Simulation summary

* LaSi2 in P63mc: optB88-vdW average volume per atom 23.3 Å³ per atom
* ordered Zr0.25Ti0.75Sb0.5P0.5 in P3m1, No. 156: GGA-PBEsol average volume per atom 18.2 Å³ per atom
* ordered WSi0.5Ge0.5 in Pmmm, No. 47: HSE06 average volume per atom 14.9 Å³ per atom
* Ba2HfTiRh2As4 in C222: HSE06 average volume per atom 22.7 Å³ per atom
* GaSc2P in Cmcm, No. 63, +1% (001) biaxial strain: r2SCAN+D3(BJ) average volume per atom 19.3 Å³ per atom
* SrPb5Te6 in C2/m: HSE06 average volume per atom 35.2 Å³ per atom
* ordered Ca2Sn0.5Ge0.5P2 in Cm, No. 8: r²SCAN average volume per atom 23.5 Å³ per atom
* rock salt zirconium monocarbide: SG4 average volume per atom 12.7 Å³ per atom [experiment: volume 12.98 Å³/atom (298 K, diffraction)]
* ordered In0.75Al0.25As0.5Sb0.5 in Cmm2, No. 35: SevenNet-l3i5 (machine-learned potential) average volume per atom 31.2 Å³ per atom
* half-Heusler CoNbSb in F-43m: MS2 average volume per atom 17.1 Å³ per atom
* ordered LiTlS0.5Te1.5 in C2, No. 5, +0.5% (001) biaxial strain: MACE-MPA-0 (machine-learned potential) average volume per atom 31.7 Å³ per atom
* In3Zn3Co3Zr2Hf in Imm2, No. 44, +1% (001) biaxial strain: GGA-PBEsol average volume per atom 15.8 Å³ per atom
* Zr3Al in P-6m2, No. 187: r²SCAN average volume per atom 22.0 Å³ per atom [experiment: Zr3Al (Pm-3m): volume 21.18 Å³/atom (diffraction)]
* ordered In0.75Al0.25As in Pm, No. 6: HSE06 average volume per atom 27.0 Å³ per atom
* Al2B3P4As in R3m, No. 160: r2SCAN+SOC average volume per atom 15.5 Å³ per atom
* Cs2Ba2BiSb in P-4m2: PBE0 average volume per atom 53.8 Å³ per atom
* SrPbCdO2ICl in Cm: GGA-PBEsol average volume per atom 23.6 Å³ per atom
* Ga2Cu4Ti3 in P-62m, No. 189: HSE06 average volume per atom 14.3 Å³ per atom
* AsSeI in P21/m, No. 11: rev-vdW-DF2 average volume per atom 31.2 Å³ per atom [experiment: AsSeI (P21/c): volume 30.09 Å³/atom (diffraction)]
* Sn5GeSi3C3 in Cm, No. 8, +2% (010) biaxial strain: CHGNet 0.3.0 (machine-learned potential) average volume per atom 20.7 Å³ per atom
* TiCdSeO6 in P312, No. 149: r²SCAN average volume per atom 11.5 Å³ per atom
* Cd2ZnS3 in P-3m1, No. 164: LDA average volume per atom 18.1 Å³ per atom
* ordered CdS0.5Se0.5 in R3m, No. 160, +3% (0001) biaxial strain: Stillinger-Weber (force field) average volume per atom 27.4 Å³ per atom
* Al2Sc2Zr in I4/mmm: AM05 average volume per atom 20.0 Å³ per atom